Compound, Space group, System, Functional, Remark, Result, measured
graphite (C), P6₃/mmc, "two-dimensional (2D) nanosheet, 1 layer", LDA, -, cleavage energy 0.2 J/m2, -
trigonal Pb₄C₃Ge, P3m1, "(11-20) slab, 7.9 Å film", PET-MAD-S 1.6 (machine-learned potential), -, surface energy 0.7 J/m2, -
anti-CdI2-type Ag₂F, -, "neutral F vacancy defect (VF), 27-atom cell", PBE, -, density of states within about 0.4 eV of the Fermi level 0.152 states/eV per atom, -
orthorhombic CsI₃, Pnma, "(010) slab, 17.0 Å film", LDA, -, theoretical smallest direct gap 1.738 eV, bulk CsI3 (Pnma): band gap 1.79 eV (single crystal)
trigonal Te, P3₁21, "neutral H interstitial (Hᵢ), 27-atom cell, from the pure elements", PET-OMat-S+D3(BJ) (machine-learned potential), -, formation energy 0.9 eV, -
Cs₂WCl₆, -, "slab model of the (110) surface, about 7 Å thick", PBEsol, -, density of states within about 0.2 eV of the Fermi level 1.485 states/eV per atom, -
tetragonal GeSiO₄, I4₁md, "(110) slab, 6.5 Å film", PBE+D3, -, electron affinity 5.5 eV, -
HfSnO4, Cmmm, "(100) surface, 10.2 Å film", r2SCAN, -, electron affinity 5.8 eV, -
GaAlO3, R32, -, PBEsol+D3(BJ), -, theoretical widest gap near the Fermi level 4.027 eV; theoretical gap between filled and empty levels 4.027 eV, "GaAlO3 (alloy, R-3c): band gap 6.45 eV (film, XPS energy-loss onset)"
orthorhombic Ta₄CN₃, Fmm2, -, PBEsol, -, volume 11 Å³/atom, -
rhombohedral MgSc₄CdAl₂, R-3m, "neutral Sc-on-Cd antisite (ScCd), 32-atom cell", LDA, -, density of states within about 0.4 eV of the Fermi level 0.851 states/eV per atom, -
monoclinic InAlO₃, Cm, -, SevenNet-0 (machine-learned potential), -, shear modulus (Hill average) 35.68 GPa; Young's modulus (Hill average) 95.26 GPa; highest zone-centre vibration of the computed cell 698.2 cm⁻¹; Poisson's ratio (Hill average) 0.335; longitudinal speed of sound in a polycrystal 5.196 km/s; transverse speed of sound in a polycrystal 2.588 km/s, -
MoGeSi, I4mm, "(110) surface, 9.2 Å film", r2SCAN, -, work function 4.2 eV, -
ZrNbN2, P-6m2, "neutral N interstitial, 36-atom cell, from the pure elements", r2SCAN, doubtful: it includes the strain energy of another functional's geometry, formation energy 3.9 eV, -
monoclinic Zr₂SiGe, P2₁/m, "Nb dopant on a Zr site (NbZr) (next to 3 Ge and 4 Si), 25% Nb", PBE+rVV10L, -, density of states within about 0.4 eV of the Fermi level 0.398 states/eV per atom, -
alpha-Zr, -, "(0001) slab, 12.8 Å film", MACE-MPA-0 (machine-learned potential), -, surface energy 1.5 J/m2, "Zr (α (hcp), P63/mmc): mean surface energy 1.9 J/m²"
orthorhombic Mg₄GeSiO₈, Ima2, "neutral Mg vacancy defect (VMg) (site 3 of 4), 28-atom cell", PBE, -, mean outward shift of the defect site's first shell of neighbours 0.147 Å; largest shift of a host atom 0.213 Å, -
CoSi₂, -, "slab model of the (110) surface, about 8 Å thick, with Cu for the outermost Si", BLYP, -, density of states within about 0.2 eV of the Fermi level 0.757 states/eV per atom; spin polarisation near the Fermi level -3.66 %; largest spin moment on one atom 0.133 μB, -
monoclinic Al₅Ga₃Te₃Se₃S₂, Pm, -, PBE+D3(BJ), -, electron effective mass 0.48 m_e, -
B2 TaW, -, -, rSCAN, -, volume 17 Å³/atom, -
rhombohedral PtCoOSe, R3m, "(11-20) slab, 9.2 Å film", PBE, -, work function 5.0 eV, -
monoclinic W₂Mo₂SeSTe₆, Pm, -, rev-vdW-DF2, -, mean distance from Se to its 3 nearest neighbours 2.551 Å; mean distance from S to its 3 nearest neighbours 2.436 Å, -
orthorhombic HfPtGe₂, Pmn2₁, "(100) slab, 7.7 Å film", r²SCAN+rVV10, -, work function 4.5 eV, -
CoHf, -, "(110) film, about 9 Å thick", PBEsol, -, lattice constant a 3.111 Å; lattice constant b 4.399 Å; mean distance to the nearest neighbour 2.562 Å; height between the outermost atoms 6.625 Å, -
Si, -, "neutral O interstitial (Oᵢ), 32-atom cell", PBEsol, -, theoretical widest gap near the Fermi level 0.434 eV; theoretical gap between filled and empty levels 0.434 eV, "undoped Si (diamond cubic, Fd-3m): band gap 1.12 eV (300 K, absorptance spectroscopy with Tauc analysis)"
B2 FeRh, -, -, PBE, -, magnetic moment 2.1 μB/atom, "saturation moment per atom 1.85 μB (CsCl-type, polycrystal, 52.0 at.% Rh; high-temperature ferromagnetic phase, extrapolated to 0 K, magnetization)"
orthorhombic KRb₃Ni₂O₄, Amm2, -, PBE+U, doubtful: it includes the strain energy of another functional's geometry, energy of mixing from Rb2NiO2 and K2NiO2 in the I4/mmm structure 5.212 meV/atom, -
hexagonal TiAl, P-6m2, "(11-20) slab, 8.6 Å film", PET-OMAD-S (machine-learned potential), -, surface energy 1.7 J/m2, -
delta-HfN, -, "neutral N self-interstitial (Nᵢ), 32-atom cell, N-rich", PBE, -, formation energy 2.9 eV, -
Ga3PAsSb, Cm, -, PBE0@PBE, -, theoretical smallest direct gap 1.787 eV, -
monoclinic Pd₃PtGeSi₃, Pm, -, PBEsol, -, mean distance from Pt to its 10 nearest neighbours 2.661 Å; mean distance from Pd to its 10 nearest neighbours 2.674 Å, -
AlCu, -, "slab model of the (11-20) surface, about 8 Å thick ({110} on the underlying cubic axes), with Pt for the outermost Cu", r2SCAN, doubtful, density of states within about 0.2 eV of the Fermi level 0.335 states/eV per atom, -